First-principles data

- Na2CdSTe (space group P3m1): MACE-MPA-0 (machine-learned potential) K$_0$ 24 GPa
- Al$_4$CO$_4$ (space group I-4): GGA-PBEsol volume per atom 11.8 Å³ per atom; vs measured: Al4CO4 (Cmc21): volume 12.46 Å³/atom (diffraction)
- Zn4STe3 (space group Pmm2): GGA-PBEsol Γ-point frequency of the computational cell's topmost phonon branch 287.1 cm⁻¹
- Ba-Sr-Cu compound BaSrCu$_2$ (space group P4/mmm): DFT-LDA electronic density of states near the Fermi level (within about 0.2 eV) 0.744 states/eV per atom, avg. Fermi velocity v$_F$ 4.563 10⁵ m/s